Compound	Space group	System	Method	Remark	Result	experiment
cubic TiTaCu2	Fm-3m, no. 225	-	EAM (force field)	without LO-TO splitting	top zone-centre optical mode 258 cm⁻¹	-
tetragonal Rb2CdF2Cl2	P4/mmm, no. 123	-	r2SCAN+D3(BJ)	-	cell volume per atom 26.4 Å³/atom	-
cubic W3GaN	Pm-3m, no. 221	-3.6% strain applied along the [001] axis	GGA-PBEsol	-	N(E) within ~0.2 eV of EF 0.444 states/eV per atom; energy difference ΔE with respect to the unstrained lattice 31.93 meV atom⁻¹; uniaxial normal stress (compression negative) -21.65 GPa	-
trigonal YAlN2	P3m1, no. 156	-	PET-OMat-S+D3(BJ) (machine-learned potential)	-	Hill shear modulus 36.87 GPa; VRH Young's modulus 101.3 GPa; elastic stiffness constant C11 194.3 GPa; elastic stiffness constant C12 86.05 GPa; elastic stiffness constant C13 107.5 GPa; elastic stiffness constant C33 213.4 GPa	-
trigonal K2PtC2	P-3m1, no. 164	-	DFT-LDA	-	cell volume per atom 22.0 Å³/atom	-
orthorhombic Ba3ZrTi2O9	Cmm2, no. 35	(100) plane strained biaxially by +1.6%	r²SCAN	-	energy difference ΔE with respect to the unstrained lattice 5.610 meV atom⁻¹; average in-plane stress (tensile positive) 4.303 GPa	-
monoclinic TiVO4	Cm, no. 8	-	PBEsol+U	-	magnetization M 0.17 Bohr magnetons per atom	-
orthorhombic InNa7O4	Cmmm, no. 65	-	MACE-MPA-0 (machine-learned potential)	-	K0 38 GPa	-
triclinic SnGe2S2O4	P1, no. 1	-	SevenNet-l3i5 (machine-learned potential)	-	cell volume per atom 18.9 Å³/atom	-
NiSi2	Fm-3m	+2% biaxial strain in the (001) plane	GFN1-xTB (tight binding)	-	energy difference ΔE with respect to the unstrained lattice 0.282 meV atom⁻¹; average in-plane stress (tensile positive) 0.339 GPa	-
monoclinic ordered NbAs0.5P0.5	Pc, no. 7	-	r²SCAN	-	a 4.807 angstrom; length of lattice vector b 4.807 angstrom; unit-cell edge length c 6.276 angstrom; theoretical density 7.230 g/cm3; average nearest-neighbor distance 2.565 angstrom; interaxial angle β in the conventional cell 112.5 degrees	-
Ga2PSb	P-4m2	on the lattice of In2PSb	MACE-MPA-0 (machine-learned potential)	-	elastic stiffness constant C44 28.30 GPa; Poisson's ratio (Voigt–Reuss–Hill average) 0.017; longitudinal wave velocity of the polycrystalline aggregate 3.478 km s⁻¹; aggregate shear-wave velocity VS 2.438 km s⁻¹; Debye temperature (elastic) 250.3 K	-
rhombohedral RbAuC2N2	R-3, no. 148	-	SevenNet-0 (machine-learned potential)	-	Hill shear modulus 2.99 GPa; VRH Young's modulus 7.99 GPa; elastic stiffness constant C11 10.37 GPa; elastic stiffness constant C12 3.76 GPa; elastic stiffness constant C13 8.41 GPa; elastic stiffness constant C33 24.52 GPa	-
tetragonal FeSe	P4/nmm, no. 129	-1.5% strain applied along the [110] axis	rev-vdW-DF2	doubtful	a 3.615 angstrom; unit-cell edge length c 5.511 angstrom; theoretical density 6.216 g/cm3; average nearest-neighbor distance 2.299 angstrom; shortest Se–neighbor distance in the first coordination shell 2.299 angstrom; distance from selenium to the furthest atom in its first coordination sphere 2.299 angstrom	unstrained FeSe (P4/nmm): density = 6.7 g/cm³ (300 K); unstrained FeSe (tetragonal P4/nmm): a = 3.771, c = 5.52 Å (single crystal, 300 K, X-ray diffraction)
PbZnTe2	P-4m2	-	DFT-LDA	-	cell volume per atom 34.8 Å³/atom	-
trigonal Al2Ru	P-3m1, no. 164	at the lattice parameters of Al2Cu	r²SCAN	-	N(E) within ~0.2 eV of EF 0.530 states/eV per atom	-